Computed values

revPBE+D3 gives LiMgVO4 (Cmcm) an electronic permittivity of 3.59. DFT (PBEsol) predicts that hexagonal Pb5(PO4)3Cl (P63/m, #176) (remark: of the electrons alone, at long wavelengths) has a refractive index of 2.12 and a birefringence of 0.00228. As measured, it has a refractive index of 2.058 (pyromorphite, at 589 nm) and a size of the birefringence of 0.012 (pyromorphite, at 589 nm). DFT-LDA gives tetragonal scheelite BiVO4 a static permittivity of 43.2. When BiVO4 (C2/c) is measured, the static permittivity is 68 (ceramic, microwave frequency). RPBE gives 2D layered perovskite Cs3Sb2I9 a lattice constant a of 9.060 Å and a lattice constant c of 11.224 Å. Experimentally, it has a = 8.42, c = 10.386 Å. r2SCAN meta-GGA predicts that tetragonal BaMn2As2 (I4/mmm, #139) has a volume of 23.4 Å³ per atom. SCAN predicts that rhombohedral Cr2O3 (R-3c, #167) has a volume of 9.6 Å³ per atom. When Cr2O3 (R-3c) is measured, the volume is 9.64 Å³/atom (298 K, diffraction). rVV10 predicts that YMnO3 (P63cm) has a lattice constant a of 6.154 Å and a lattice constant c of 11.580 Å. In the lab, it shows a = 6.148, c = 11.44 Å (hexagonal). r2SCAN meta-GGA predicts that FeSi-type OsSi (P213, #198) has a volume of 13.5 Å³ per atom. When it is measured, the volume is 13.22 Å³/atom (diffraction). HSE06 hybrid DFT gives pyrite-type RuSe2 an energy of formation of -0.66 eV per atom. Experiment gives RuSe2 (Pa-3) a formation enthalpy of -0.6056 eV/atom (298.15 K, weighted average of second- and third-law evaluations, selenium vapour pressure). DFT (PBE) gives tetragonal ThOSe (P4/nmm, #129) a calculated least direct gap of 0.79 eV. As measured, it has a band gap of 1.65 eV (single crystal, single-crystal optical absorption). PBE+D3 predicts that CrSb2 (Pnnm) (remark: D3 may have made this false) has a spin moment of Cr of 2.46 μB. Experimentally, CrSb2 (Pnnm) has an ordered moment of 1.94 μB (marcasite, for Cr, neutron diffraction). DFT (PBE) predicts that cubic TbN (Fm-3m, #225) has an isotropic shear modulus of 121 GPa, an isotropic Young's modulus of 289 GPa, an isotropic Poisson's ratio of 0.198, an elastic constant C11 of 326 GPa, an elastic constant C12 of 76.3 GPa and an elastic constant C13 of 76.3 GPa. vdW-DF-cx predicts that half-Heusler TiCoSn has a spin moment of Ti of 0.00 μB and a spin moment of Co of 0.00 μB. RPBE gives monoclinic Rb2CO3 (P21/c, #14) (remark: it relaxed far from the starting structure) an energy of formation of -1.64 eV per atom. As measured, Rb2CO3 (P21/c) has a formation enthalpy of -1133 kJ/mol, or -1.957 eV/atom (298 K). PBE+D3 gives hexagonal FeGe a spin moment of Fe of 1.44 μB. In experiments on it, the ordered moment is 1.67 μB (hexagonal, for Fe, 4.2 K). revPBE+D3 predicts that monoclinic KEuGeS4 (P21, #4) has an energy of formation of -1.21 eV per atom. DFT-LDA gives Heusler Pd2HfIn an energy of formation of -0.73 eV per atom. PBE0 gives cubic UN (Fm-3m, #225) a spin moment of U of 1.78 μB. As measured, UN (Fm-3m) has an ordered moment of 0.75 μB (rocksalt, for U, neutron diffraction). r²SCAN+rVV10 predicts that LaAgSb2 (P4/nmm) has a lattice constant a of 4.388 Å and a lattice constant c of 10.976 Å. Measurements on it find a = 4.39, c = 10.84 Å (tetragonal high-temperature phase). HSE06 hybrid DFT predicts that BaCuSF (P4/nmm) has a lattice constant a of 4.115 Å and a lattice constant c of 9.066 Å. Experimentally, it has a = 4.123, c = 9.033 Å. BEEF-vdW predicts that orthorhombic CePt (Cmcm, #63) has an energy of formation of -1.07 eV per atom. Experimentally, it has a formation enthalpy of -207.6 kJ/mol, or -1.076 eV/atom (298 K, high temperature calorimetry). r²SCAN0 predicts that orthorhombic Ag2VI3O11 (Pbca, #61) has a lattice constant a of 7.074 Å, a lattice constant b of 34.971 Å and a lattice constant c of 7.866 Å. r²SCAN+D4 gives orthorhombic TbFeO3 (Pnma, #62) (remark: in its own antiferromagnetic order; 4f moments left out) a net moment of 0.00 μB per atom. RPBE predicts that NaCl-type YbP has an isotropic shear modulus of 36.0 GPa, an isotropic Young's modulus of 90.1 GPa, an isotropic Poisson's ratio of 0.252, an elastic constant C11 of 147 GPa, an elastic constant C12 of 17.5 GPa and an elastic constant C13 of 17.5 GPa. In the lab, it shows a C11 of 270.3 GPa (NaCl structure, single crystal, Brillouin scattering) and a C12 of 150.4 GPa (NaCl structure, single crystal, Brillouin scattering). optB86b-vdW predicts that fcc Ir (Fm-3m) has an isotropic shear modulus of 229 GPa, an isotropic Young's modulus of 569 GPa, an isotropic Poisson's ratio of 0.242, an elastic constant C11 of 610 GPa, an elastic constant C12 of 246 GPa and an elastic constant C13 of 246 GPa. Experimentally, it has a shear modulus of 209 GPa (fcc), a Young's modulus of 510 GPa (298 K, annealed), a Poisson's ratio of 0.26, a C11 of 590 GPa (fcc) and a C12 of 242 GPa (single crystal, 300 K). HSE06 hybrid DFT predicts that rhombohedral Na2Mg(CO3)2 (R-3, #148) has a bulk modulus of 69 GPa. Experimentally, it has a bulk modulus of 68.6 GPa (single crystal, synchrotron single-crystal XRD in a diamond-anvil cell). B3LYP gives monoclinic KEuPSe4 (P21/m, #11) a volume of 33.2 Å³ per atom. As measured, it has a volume of 29.30 Å³/atom (173 K, diffraction). SCAN predicts that cubic NaClO3 has an elastic constant C33 of 64.2 GPa, an elastic constant C44 of 14.1 GPa and an elastic constant C66 of 14.1 GPa. Measurements on NaClO3 (P213) find a C44 of 11.7 GPa (at 298 K, by ultrasonic pulse superposition, on a single crystal). DFT (PBEsol) predicts that perovskite EuTiO3 (Pm-3m, #221) has a volume of 11.7 Å³ per atom. In experiments on it, the volume is 11.91 Å³/atom (diffraction). DFT (PBEsol) predicts that L12 FePt3 has a spin moment of Fe of 3.24 μB and a spin moment of Pt of 0.00 μB. Experiment gives FePt3 (Pm-3m) an ordered moment of 3.3 μB (for Fe). r²SCANh gives Cs2HgSe2 (Pbam) an energy of formation of -1.08 eV per atom. OFR2 gives spinel MnCr2S4 (Fd-3m, #227) a lattice constant a of 9.975 Å. Experimentally, it has a = 10.05 Å (spinel structure).